Simulation summary

SevenNet-0 (machine-learned potential) predicts that MgCoTe4 (P21/c) has a lowest q = 0 optical phonon frequency ν_opt (minus sign if imaginary) of 38.60 cm^-1. PBEsol gives GaB12C2 (No. 166) (ε_[0001] = -1.2%, uniaxial) a strain energy per atom of 1.740 meV/atom and a uniaxial stress (tension positive) of -5.584 GPa. PBEsol gives LaTeF (P4/nmm) a mass density of 6.971 g cm⁻³, a mean nearest-neighbour (NN) spacing of 2.807 Å, an a of 4.252 Å, a length of lattice vector c of 7.524 Å and a ⟨d⟩ from the Te site to its 13 NNs of 3.446 Å. MACE-MPA-0 (machine-learned potential) predicts that Hf2TiWO8 (Pmmm) has an atomic volume of 12.2 A^3/atom. PBE+D3(BJ) predicts that NbWMo2S8 (Pmm2) (-1% uniaxial strain along [100]) has an a of 3.157 Å, a length of lattice vector b of 11.96 Å, a length of lattice vector c of 5.543 Å, a mass density of 5.754 g cm⁻³, a mean nearest-neighbour (NN) spacing of 2.406 Å and a minimum first-shell distance around Nb of 2.431 Å. PBEsol gives MnP-type NiSi (Pnma) an E_f of -0.59 eV/atom. In experiments on it, the formation enthalpy is -85.3 kJ/mol (298 K). PBEsol predicts that HfMoNbN3 (No. 44) (at 16 gigapascals) has a DOS within ~0.2 eV of E_F of 0.384 states/eV per atom. PBE predicts that TlCl (No. 216) has an average electronic part of the relative permittivity of 2.890, a static refractive index n(0) averaged over directions of 1.700 and a signed birefringence (n_ε − n_ω) of 0.000. In experiments on TlCl (Pm-3m), the electronic permittivity is 5.19 and the refractive index is 2.247 (at 589 nm, 298 K). HSE06@PBE predicts that CaAl2HfO6 (No. 44) (at 12 gigapascals) has a calculated lowest direct band-gap energy E_dir of 6.076 eV. PBEsol predicts that WTeO6 (P4/mmm) (at 15 GPa) has an atomic volume of 12.8 A^3/atom. r2SCAN gives WNb3 (No. 166) an atomic volume of 17.3 A^3/atom. PBE predicts that ordered Mg0.375Cd0.375Zn0.25S (No. 12) (remark: doubtful) has an effective mass of electrons of 0.28 m₀. PBE predicts that CoSb2O6 (No. 136) has an atomic volume of 12.2 A^3/atom. When CoSb2O6 (P42/mnm) is measured, the volume is 11.14 Å³/atom (diffraction). PW91 gives Heusler MnCo2Ga (Fm-3m) a net magnetic moment μ of 1.02 μB per atom. Experiment gives MnCo2Ga (Fm-3m) a saturation moment per atom of 1.012 μB (L21 full Heusler (Cu2MnAl type), magnetometry). LDA gives TiTaNb2Co8 (R3m) (remark: doubtful: it includes the strain energy of another functional's geometry) an E_f of -0.29 eV/atom. PBE gives CdSi2 (No. 166) (remark: doubtful: it includes the strain energy of another functional's geometry) an E_f of 0.29 eV/atom. HSE03 predicts that SbInNi2O6 (R3) (+2% biaxial strain in the (0001) plane) has a net magnetic moment μ of 0.00 μB per atom. MACE-MPA-0 (machine-learned potential) gives CoPd (No. 156) (ε_[1-100] = +1.5%, uniaxial) an atomic volume of 13.5 A^3/atom. LDA gives black As a DOS within ~0.2 eV of E_F of 0.086 states/eV per atom, a G_H of 18.85 GPa, an isotropic Young's modulus in the Voigt–Reuss–Hill (VRH) scheme of 49.40 GPa and a Poisson's ratio (Voigt–Reuss–Hill average) of 0.310. As measured, As (R-3m) has a Young's modulus of 75.8 GPa. GW (G0W0 from PBE) gives LaYIn2O6 (No. 156) a calculated lowest direct band-gap energy E_dir of 2.614 eV. LDA gives SiSSe (No. 156) an atomic volume of 19.0 A^3/atom. vdW-DF2 gives MnCoPtNi (No. 47) (+3% isotropic strain within the (001) plane) a DOS within ~0.2 eV of E_F of 1.085 states/eV per atom, an average Fermi velocity of 2.948 10⁵ m/s, a near-E_F spin polarization of -59.09 %, a highest spin moment of any atom of 3.716 Bohr magnetons, a strain energy per atom of 9.728 meV/atom and a half-trace of the in-plane stress tensor (compression negative) of 3.438 GPa. PET-OMat-S (machine-learned potential) gives LiAg6Cd (No. 123) a lowest q = 0 optical phonon frequency ν_opt (minus sign if imaginary) of 67.70 cm^-1. PBEsol gives ordered Al0.5Ga0.5As (No. 156) (lattice fixed to that of AlGaP2) (remark: without LO-TO splitting) a maximum zone-center phonon frequency (no LO-TO splitting) of 409 cm^-1. WC gives AuIn2Sb2 (P-1) (remark: doubtful: it includes the strain energy of another functional's geometry) an E_f of -0.02 eV/atom. LAK predicts that TiNbGe2Si2 (C2) (+1% uniaxial strain along [100]) has a DOS within ~0.2 eV of E_F of 0.250 states/eV per atom. SCAN predicts that Ti2W2AlC3 (No. 156) has a DOS within ~0.4 eV of E_F of 0.275 states/eV per atom. HSE06@PBE gives ordered LiAl0.5In0.5Te2 (No. 82) a calculated lowest direct band-gap energy E_dir of 2.580 eV. PBE predicts that SnSi3 (P3m1) (at 3 GPa) (remark: without LO-TO splitting) has a maximum zone-center phonon frequency (no LO-TO splitting) of 470 cm^-1. SevenNet-l3i5 (machine-learned potential) predicts that CdSrCuO3 (No. 44) (remark: without LO-TO splitting) has a maximum zone-center phonon frequency (no LO-TO splitting) of 553 cm^-1. HSE06@PBE gives beta-NaS (P63/mmc) (+2% biaxial strain in the (0001) plane) a calculated band-gap energy of 2.39 eV. LDA predicts that Ge5Si (No. 44) (-3% strain along [100], no Poisson relaxation) has a strain energy per atom of 10.38 meV/atom and a uniaxial stress (tension positive) of -5.336 GPa.